Computed values

Cu3SSe2 (space group P3m1) / PBE / a 3.923 Å / lattice constant c 17.30 Å / D_calc 5.481 g/cm^3 / mean NN distance 2.335 Å
Mg2AsCl (space group R3m), ε_biax = +3% in the (0001) plane / PBEsol / a 4.497 Å / lattice constant c 17.93 Å / D_calc 2.523 g/cm^3 / mean NN distance 2.559 Å / shortest Cl–X distance (X in the first shell) 2.658 Å / longest Cl bond length in the first coordination shell 2.679 Å
Na6PbO5 (space group I4mm) / PBE / a 7.825 Å / lattice constant c 5.635 Å / D_calc 4.093 g/cm^3 / mean NN distance 2.270 Å; vs experimental value: a = 7.707, c = 5.545 Å (diffraction)
ordered CoNiSi0.5Ge0.5 (space group P3m1) / PBEsol / a 3.904 Å / lattice constant c 4.930 Å / D_calc 8.576 g/cm^3 / mean NN distance 2.318 Å
2H-WS2 (space group P63/mmc), under 1 GPa pressure / rev-vdW-DF2 / a 3.162 Å / lattice constant c 12.21 Å / D_calc 7.791 g/cm^3 / mean NN distance 2.413 Å / min. NN distance for W 2.413 Å; vs experimental value: WS2 (2H, P63/mmc) at ambient pressure: a = 3.154 Å; WS2 (tungstenite, hexagonal, P63/mmc) at ambient pressure: density 7.5 g/cm³ (283 K)
NiTi5BSi2 (space group Amm2), ε_biax = -1% in the (001) plane / PBEsol / a 3.292 Å / lattice constant b 11.15 Å / lattice constant c 6.529 Å / D_calc 5.057 g/cm^3 / mean NN distance 2.365 Å / shortest B–X distance (X in the first shell) 2.102 Å
2H-GaCuO2 (space group P63/mmc) / LDA / a 2.942 Å / lattice constant c 11.32 Å / D_calc 6.467 g/cm^3 / mean NN distance 1.862 Å / shortest Ga–X distance (X in the first shell) 1.974 Å / longest Ga bond length in the first coordination shell 1.974 Å; vs experimental value: GaCuO2 (R-3m): density 6.034 g/cm³ (X-ray)
SnTi2PbO6 (space group P4/mmm), under 3 GPa pressure / PBE / a 3.936 Å / lattice constant c 7.871 Å / D_calc 7.049 g/cm^3 / mean NN distance 2.127 Å / shortest Sn–X distance (X in the first shell) 2.769 Å / longest Sn bond length in the first coordination shell 2.783 Å
Pt2HgCoO4 (space group P2/m) / PBEsol / a 5.822 Å / lattice constant b 2.806 Å / lattice constant c 6.365 Å / D_calc 12.17 g/cm^3 / mean NN distance 1.936 Å / ∠(a, c) of the conventional cell 110.6 degrees
Al2Y3 (space group P42/mnm), under uniaxial strain of +1.2% in the [001] direction / PBE / a 8.217 Å / lattice constant c 7.722 Å / D_calc 4.085 g/cm^3 / mean NN distance 3.002 Å / shortest Y–X distance (X in the first shell) 3.071 Å / longest Y bond length in the first coordination shell 3.903 Å; vs experimental value: unstrained Al2Y3 (P42/mnm): a = 8.239, c = 7.648 Å; unstrained Al2Y3 (phase not stated): density 4.101 g/cm³ (X-ray density)
CuNi2Co (space group P2/m), under uniaxial strain of -0.8% in the [010] direction / PBEsol / a 4.312 Å / lattice constant b 2.423 Å / lattice constant c 4.332 Å / D_calc 9.418 g/cm^3 / mean NN distance 2.423 Å / shortest Ni–X distance (X in the first shell) 2.423 Å
PbCsClBr2 (space group P4/mmm), under 1 GPa pressure / PBE / a 5.927 Å / lattice constant c 5.618 Å / D_calc 4.504 g/cm^3 / mean NN distance 3.126 Å / shortest Pb–X distance (X in the first shell) 2.809 Å / longest Pb bond length in the first coordination shell 2.964 Å